DFT results

cleavage of BH* to B* + H* on Ir(211) with a preadsorbed F adlayer of areal density 14.6 nm⁻², A = 1.09 nm² by harmonic transition-state theory on rev-vdW-DF2 (remark: this method missed its lab check on clean surfaces' barriers; the layer rearranges into a higher form than its reference, and a lower one may exist; an adsorbed state may be short-lived; the layer has a lower arrangement that the search missed; the layer rearranges into a lower form than its reference; the products may have a lower form, or attract) → log10 of the backward rate constant in s⁻¹ (300 °C, per site at unit coverages) 13.1
wurtzite AlN doped with 8.33% Sc on the cation sites, no applied stress, one quasirandom Al44Sc4N48 supercell, single-domain homogeneous reversal by way of the h-BN-type structure by LDA (remark: the same calculation in r2SCAN+rVV10 missed its lab check; real films switch at far lower fields) → intrinsic coercive field from the path's steepest slope (forward) 22.3 MV/cm, intrinsic coercive field from the path's steepest slope (backward) 22.3 MV/cm
tetragonal zirconia, Sb at the Zr position by r2SCAN with HSE06 band edges (remark: this method missed its lab check on levels) → zero phonon line (hole capture at charge -1) 3.16 eV, relaxation energy (hole capture at charge -1) 1.09 eV, mean phonon energy (hole capture at charge -1) 56 meV, lower bound on the Huang Rhys factor (hole capture at charge -1) 19.6, classical barrier to nonradiative capture (hole capture at charge -1) 0.98 eV, emission width at 300 K (hole capture at charge -1) 0.65 eV
a-InGaZnO4 cooled at a rate of 270 × 10¹² K/s, 24 Zn atoms, non-defective cell, melt-quench realization 6 by LAK on r2SCAN geometries (remark: such values missed their lab check; a learned potential made the glass) → mean size of the quadrupole coupling C_Q of ⁶⁷Zn (over all) 25.2 MHz, mean size of the quadrupole coupling C_Q of ⁶⁷Zn (over the 19 bonded to 4 O) 24.5 MHz, mean size of the quadrupole coupling C_Q of ⁶⁷Zn (over the 4 bonded to 5 O) 22.4 MHz
hydrogen atom adsorbed on the Si termination of PtSi(011), axes b < a < c, 1.3 H atoms/nm², most stable site by rev-vdW-DF2 (remark: this method missed its lab check on pure metals; run without spin, though it may be magnetic) → adsorption energy (H taken from gaseous ½ H2, negative if exothermic) -0.62 eV
the gas-phase reaction CaF2 → CaF + F by a collision-limit estimate on PBE0-D3(BJ) (remark: not checked against measurements) → log10 of an upper bound on the high-pressure rate constant in s⁻¹ (200 °C) -46.7, log10 of an upper bound on the high-pressure rate constant in s⁻¹ (300 °C) -35.8, log10 of an upper bound on the high-pressure rate constant in s⁻¹ (400 °C) -28.1
thermal atomic layer deposition of Mo on Mo(110) from Mo(PF3)6 and H2O, with Mo(PF3)6 dosed first, doses: 10 Pa for 2 s then 100 Pa for 10 s, with 5 s purges by a mean-field microkinetic model on r2SCAN+rVV10//rev-vdW-DF2 (worse than guessing on published processes) (remark: this model missed its lab check; saturation is unsure, as dense layers rebuild the surface; no growth of Mo, with solid MoO2 favoured; that may be false, as this functional puts deposition too far uphill) → net Mo growth per cycle (100 °C) 0.00 atoms/nm², net Mo growth per cycle (200 °C) 0.00 atoms/nm², net Mo growth per cycle (300 °C) 0.00 atoms/nm², net Mo growth per cycle (400 °C) 0.00 atoms/nm²
bare Ru(0001), HfI4 adsorbed on a full inhibitor layer of trimethoxy(propyl)silane (bound by Si(nPr)(OMe)3 → SiC6H15O3* + ½ H2; 1.9 per nm²), less one molecule per cell,, 1.57 nm² cell by transition-state theory on optB88-vdW//r2SCAN+rVV10 (remark: not checked against measurements; with estimated vibrations) → Arrhenius activation energy of molecular desorption (250 °C) 4.39 eV, log10 of the rate constant of molecular desorption in s⁻¹ (150 °C) -33.8, log10 of the rate constant of molecular desorption in s⁻¹ (250 °C) -23.8, log10 of the rate constant of molecular desorption in s⁻¹ (350 °C) -17.0
gas-phase reaction TiCl4 + HF → TiFCl3 + HCl by CCSD(T)//PBE0-D3(BJ) (remark: not checked against measurements) → reaction enthalpy at 298 K -16.4 kJ/mol
Ga-Zn-O in the amorphous phase (Ga:Zn at. ratio 1:1), Zn atom (neighbours O at 1.91, 1.94 and 1.97 Å; nearest metal Ga at 2.91 Å; 1.96 Å from the defect) at an O vacancy (charge +1; the missing O was bonded to 2 Ga and 1 Zn; nearest metals Ga at 1.8 Å, Zn at 2.0 Å, Ga at 2.7 Å, Ga at 3.5 Å and Ga at 3.6 Å) by HSE06 on r2SCAN geometries (remark: a learned potential made the glass; this form is never the stable one in HSE06) → net s spin on the atom (in its PAW sphere) 0.013 electrons, net p spin on the atom (in its PAW sphere) 0.019 electrons, net d spin on the atom (in its PAW sphere) 0.008 electrons
bimolecular gas-phase exchange Nb(CH3)3Cl2 + Al(CH3)3 → Nb(CH3)4Cl + Al(CH3)2Cl by collision-limit rate theory on r2SCAN-D4//ωB97X-D3(BJ) (remark: not checked against measurements; no saddle was found, and the real rate may be far lower; a second search found a slower path, over a saddle) → log10 of an upper bound on the rate constant in cm³ molecule⁻¹ s⁻¹ (100 °C, high-pressure limit) -12.5, log10 of an upper bound on the rate constant in cm³ molecule⁻¹ s⁻¹ (200 °C, high-pressure limit) -11.8, log10 of an upper bound on the rate constant in cm³ molecule⁻¹ s⁻¹ (300 °C, high-pressure limit) -11.3, log10 of an upper bound on the rate constant in cm³ molecule⁻¹ s⁻¹ (400 °C, high-pressure limit) -10.9
Ga-Zn-O in the amorphous phase (Ga:Zn at. ratio 1:5), O atom (bonded to 1 Ga and 2 Zn; 2.88 Å from the defect) at an O vacancy holding one H (charge -1; as H on metal; the missing O was bonded to 1 Ga and 3 Zn; nearest metals Zn at 1.4 Å, Zn at 1.9 Å, Zn at 2.0 Å, Ga at 2.3 Å and Zn at 3.3 Å) by r2SCAN (remark: not checked against measurements; a learned potential made the glass; it may ionize in a larger cell; metals trap two of the electrons, and in HSE06 such forms are almost never as stable as charge +1; without the cell's charged background, about 0.2 eV higher per unit of positive charge; with the core hole its sign may differ) → initial-state O 1s binding-energy shift (relative to its element's mean in the defect-free film) -0.73 eV, initial-state O 1s binding-energy shift (relative to the same atom without the defect) 0.13 eV
In-Ga-O in the amorphous phase (In:Ga at. ratio 3:1), O atom (bonded to 1 In and 2 Ga; to 2 In and 1 Ga without the defect; 2.91 Å from the defect) at interstitial H (charge -1; as a hydroxyl; nearest metals In at 2.6 Å, In at 2.6 Å, In at 2.7 Å, Ga at 2.8 Å and Ga at 2.9 Å) by LAK on r2SCAN geometries (remark: such values missed their lab check; a learned potential made the glass; it may ionize in a larger cell; metals trap two of the electrons, and in HSE06 such forms are almost never as stable as charge +1) → quadrupole coupling C_Q of ¹⁷O 4.67 MHz
Sc- and H-doped o-HfO2 (Pca2₁), Sc on 3.12% of cation sites and H on 1.56% of anion sites, stress-free, Hf31ScO63H SQS supercell, one configuration by r2SCAN+rVV10 (remark: not checked against measurements) → mean optical permittivity 4.74
the gas-phase ion-pair formation e⁻ + GaCl(NMe2) → GaCl⁻ + NMe2⁺ + e⁻ by ωB97M-V//ωB97X-D3(BJ) (remark: not checked against measurements; a ground state's spin is unsure; the ion is taken intact, though it has a lower isomer) → thermochemical threshold energy at 0 K 9.40 eV
cyclo-C(CH2CH3)CH2CH2CHCH adsorbed on Rh(111) by optB88-vdW//rev-vdW-DF2 (remark: the same calculation in rev-vdW-DF2 missed its lab check) → formation energy (against CH4(g) and H2(g)) 4.61 eV
tetragonal yttrium dicarbide, J ∥ [1-11] on (110), single crystal, Fuchs-Sondheimer-type diffuse surfaces with p = 0 by r2SCAN + a Boltzmann size-effect model (remark: not checked against measurements; its bulk resistivity comes from a calculation that missed its lab check) → thin-film resistivity at 295 K (5 nm thick) 19.6 μΩ cm, thin-film resistivity at 295 K (10 nm thick) 16.3 μΩ cm, thin-film resistivity at 295 K (20 nm thick) 14.7 μΩ cm
Co (0001), bare, reaction AcOH → OAc* + H* (by O-H scission; AcOH = acetic acid), supercell area of 0.84 nm² by optB88-vdW//r2SCAN+rVV10 (remark: r2SCAN+rVV10 missed its lab check on barriers) → activation barrier (from the adsorbed state) 0.50 eV, transition-state energy (relative to the separated reactants) -0.26 eV
OH-terminated amorphous SiO2 (4.1 OH nm⁻²), reaction O-H* + HfCp(NMe2)3 → O-Hf(C5H5)(NMe2)2* + HNMe2 (HfCp(NMe2)3 = (cyclopentadienyl)tris(dimethylamido)hafnium) at a full inhibitor layer of butylphosphonic acid (bound by BuPO3H2 + OH* → PC4H10O3* + H2O; 3.4 per nm²), cell footprint 1.45 nm², gas pressure set to 10 Pa by transition-state theory on rev-vdW-DF2//r2SCAN+rVV10 (remark: not checked against measurements; from a constrained structure, not a true saddle; one patch of a glass that a learned potential made; the slab has a lower form; the true top may be higher; with estimated vibrations) → log10 of the rate constant of the reaction from the adsorbed state in s⁻¹ (250 °C) -16.1
formation of Mo(SiH3O)(OH)Cl2 from MoO2Cl2 and SiH4 via gas-phase addition by ωB97X-D3(BJ) → Hirshfeld charge on the Mo in the first reactant 0.89 e, H-Si distance (reacting bond in the second reactant) 1.48 Å, H-Si Mayer bond order (reacting bond in the second reactant) 0.96
NbRh (P4/mmm, no. 123) by r2SCAN (remark: the lattice has imaginary phonons at 295 K in one or more functionals) → lattice constant a 2.850 Å, lattice constant c 3.849 Å; vs measured: a = 2.842, c = 3.809 Å (diffraction)
the gas-phase reaction Al(MeCp)I2 → AlHI2 + cyclo[C(CH2)CHCHCHCH] by PBE0-D3(BJ) (remark: the same calculation in ωB97M-V missed its lab check on main-group barriers; the saddle lies below the separated products; a bond opens before this saddle, over an unknown barrier) → activation enthalpy at 298 K (one step) 205.0 kJ/mol, activation entropy at 298 K and 1 bar (one step) -11 J/(mol K)
gaseous W(NH2), name: amidotungsten by ωB97M-V//ωB97X-D3(BJ) (remark: a ground state's spin is unsure) → change in the cation's energy on relaxing from the neutral's geometry -0.02 eV, change in the anion's energy on relaxing from the neutral's geometry -0.12 eV
AlN(0001), with NH2 on three in four of the top Al atoms and NH3 on the rest, after replacing 3.0 NH2 per nm² by Br, 1.00 nm² cell by rev-vdW-DF2//r2SCAN+rVV10 (remark: a rebuilt layer, which a real surface needn't reach; the polar slab has an unscreened field) → shift of the vacuum level from the unmodified surface (against the potential deep in the slab) 1.56 eV